The (100) surface of In3GeO6 (space group Ia-3) was studied in DFT (r2SCAN), where its surface energy per unit area equals 0.36 J m⁻².

Ba4HgSi (space group P21/m) was studied in DFT (r2SCAN), where its maximum local magnetic moment equals 0.16 μ_B, its J$_s$ equals 0.00 T, its absolute spin polarisation at the Fermi level equals 0.00 % and its ferromagnetic stabilization energy relative to the lowest competing magnetic order equals -15 meV per magnetic atom.

Within r2SCAN+rVV10, rhombohedral Bi$_{17}$Te$_2$ (space group R$\bar{3}$m) is found to have an intermediate-to-maximum principal plasma frequency ratio of 1, an α$_{sol}$ (flat surface) of 28 %, a daylight transmittance at a film thickness of 10 nm of 11 %, a Q$_{LSP}$ (−ε′/ε″) at 633 nm of 0.57, a spectral reflectance at 633 nm of 74 % and a variation of reflectance R with polarisation at 633 nm of 6 points.

Within DFT (r2SCAN), tetragonal CdAsP (space group P4$_1$22) is found to have a density of 5.06 g/cc, an energy above the convex hull of competing phases of 13 meV per atom and an energy of cohesion of 2.61 eV/atom.

The (001) surface of SrBiFeTiO6 (space group Pc) was studied in DFT (r2SCAN), where its surface energy per unit area equals 0.98 J m⁻².

Within r2SCAN+rVV10, orthorhombic CdGaSbS (space group Pmn2$_1$) is found to have a density of 5.24 g/cc, an energy above the convex hull of competing phases of 17 meV per atom and an energy of cohesion of 3.04 eV/atom.

orthorhombic TiSnO$_4$ (space group Pnc2) was studied in TASK, where its computed min. direct gap minus E$_g$ (TASK mGGA) equals 0.00 eV.

The (35-1) surface of Zr10Ir9AuGe2Sb8 (space group Cm) was studied in r2SCAN+rVV10 (remark: may be polar), where its surface energy per unit area equals 2.02 J m⁻².

The (001) surface of WNiB2 (space group C2/m) (no spin) was studied in DFT (r2SCAN), where its surface energy per unit area equals 2.62 J m⁻².

NaCl-type ScS was studied in DFT (PBEsol), where its volume equals 17.0 Å3/atom. Experimentally, it has a volume of 17.23 Å³/atom (diffraction).

Within r2SCAN+rVV10, orthorhombic InSbS$_3$ (space group Pnma) is found to have a scattering efficiency S of the strongest band at Raman shifts above 50 cm⁻¹ of 6712.8 10⁻⁹ per cm and steradian, a Raman efficiency summed over all non-longitudinal modes above 50 cm⁻¹ of 32125.7 10⁻⁹ per cm and steradian, an area of the most intense Raman band as a percentage of the total spectral area of 21 % and a highest zone-centre vibrational wavenumber excluding the longitudinal-optical (LO) shift of 322 1/cm.

rhombohedral Bi$_4$CuRh$_4$SnIr$_3$Te$_3$Se$_8$ (space group R3) was studied in r2SCAN+rVV10, where its formation energy equals -0.42 eV/atom.

cubic Fe$_3$Ni$_2$Pd$_6$Si$_2$ (space group I$\bar{4}$3m) was studied in DFT (r2SCAN), where its density equals 9.49 g/cc, its energy above the convex hull of competing phases equals 104 meV per atom, its energy of cohesion equals 4.71 eV/atom and its density of states at the Fermi energy equals 0.40 per eV per atom.

tetragonal AgCu$_2$TaTe$_4$ (space group P$\bar{4}$2m) (temperature: 300) was studied in Boltzmann equation in r2SCAN, where its orientation-averaged phonon thermal conductivity at 300 K from r²SCAN Boltzmann transport calculations equals 3.40 W/(m K), its minimum over directions of the lattice thermal conductivity κ$_l$ at 300 K from r2SCAN Boltzmann transport equals 2.48 W/(m K), its κ$_{ph}$ anisotropy ratio (max/min, 300 K, r2SCAN-BTE) equals 1.56, its average phonon linewidth-to-frequency ratio at 300 K from the Boltzmann transport equation with r2SCAN equals 1.55 % and its ratio of coherence conductivity κ$_c$ to total lattice thermal conductivity κ$_L$ at 300 K (BTE with the r2SCAN functional) equals 1.28 %.

Within HSE06+D3, rhombohedral GaS (space group R3m) is found to have a volume of 20.8 Å3/atom. As measured, GaS (P63/mmc) has a volume of 21.57 Å³/atom (diffraction).

Within r2SCAN+rVV10, the (001) surface of CrVO2(OH)2 (space group Pm) is found to have a surface energy per unit area of 0.64 J m⁻².

Within DFT (r2SCAN), trigonal Ag$_6$Al$_2$GeO$_6$ (space group P$\bar{3}$1m) is found to have a formation energy of -1.52 eV/atom.

The (01-15) surface of Ba2BiCdO6 (space group R-3) was studied in DFT (r2SCAN), where its surface energy per unit area equals 0.50 J m⁻².

Within r2SCAN+rVV10, orthorhombic K$_2$Te$_3$ (space group Pnma) is found to have an incompressibility of 18 GPa.

Within DFT (r2SCAN), trigonal ScZr$_2$N$_3$ (space group P$\bar{3}$m1) is found to have a volume of 11.8 Å3/atom.

The (21-30) surface of Zr2V3Al (space group P63/mmc) was studied in DFT (r2SCAN), where its surface energy per unit area equals 1.95 J m⁻².

tetragonal ZnSiAs$_2$ (112) (space group P$\bar{4}$m2) was studied in r2SCAN+rVV10, where its ionization potential equals 5.17 eV.

Within r2SCAN+rVV10, rhombohedral LiInTe$_2$ (space group R$\bar{3}$m) is found to have a volume of 26.9 Å3/atom.

Within hybrid DFT (HSE06), rhombohedral GaSe (space group R$\bar{3}$m) is found to have a computed VBM–CBM gap of 2.57 eV. Measurements on GaSe (layered) find a band gap of 2.05 eV.

Within r2SCAN+rVV10, tetragonal Ba$_2$BiF$_2$ (space group I4/mmm) is found to have a current spin polarisation (positive for majority spin) of 0.00 %, a root mean square Fermi velocity of 9.08 10⁵ m/s, a smallest principal value of the plasma frequency tensor of 0.06 eV, a ρλ of 31.2 10⁻¹⁶ Ω m², a product of bulk resistivity and mean free path along the most favourable axis of 20.8 10⁻¹⁶ Ω m² and a plasma energy along the a direction of 4.64 eV.

Within r2SCANh, LuAu2ScSe2S2 (space group Pmc21) is found to have a computed E$_g$ (direct) of 2.45 eV, a computed band gap with SOC of 2.34 eV, a density of 7.52 g/cc and an energy above the convex hull of competing phases of 79 meV per atom.

Within PBEsol, with HSE06's band energies, BN (space group P-6m2) (carriers: holes) is found to have a percentage of hole resistivity due to acoustic phonon scattering (rounded to the nearest 5%) of 10 % and a hole density-of-states effective mass (HSE06 bands) of 6.02 m₀.

orthorhombic AgGa$_3$ (space group Pmm2) was studied in r2SCAN+rVV10, where its density equals 7.49 g/cc, its energy above the convex hull of competing phases equals 77 meV per atom, its energy of cohesion equals 3.00 eV/atom and its density of states at the Fermi energy equals 0.27 per eV per atom.

TiTaRu4AlSi (space group R3m) (temperature: 300) was studied in Boltzmann equation in r2SCAN (remark: without scattering by electrons), where its average κ$_L$ (r2SCAN, 300 K) equals 15.6 W/(m K), its minimum over directions of the lattice thermal conductivity κ$_l$ at 300 K from r2SCAN Boltzmann transport equals 13.09 W/(m K) and its κ$_{ph}$ anisotropy ratio (max/min, 300 K, r2SCAN-BTE) equals 1.28.

tetragonal Ag$_2$ZnSiO$_4$ (space group I$\bar{4}$) was studied in DFT (r2SCAN), where its closest approach in energy of the top valence band to the next lower band around the VBM equals 0.09 eV, its minimum eigenvalue of the hole effective-mass tensor equals 2.53 m₀, its largest principal effective mass of holes equals 6.38 m₀, its absolute VBM offset between spin channels equals 0.00 eV and its splitting between the top two valence bands at the VBM equals 0.30 eV.

spinel MgZr$_2$S$_4$ was studied in DFT (r2SCAN), where its formation energy equals -1.73 eV/atom.

orthorhombic Al$_2$Si$_7$C$_7$N$_2$ (space group Cmc2$_1$) was studied in DFT (r2SCAN), where its incompressibility equals 223 GPa.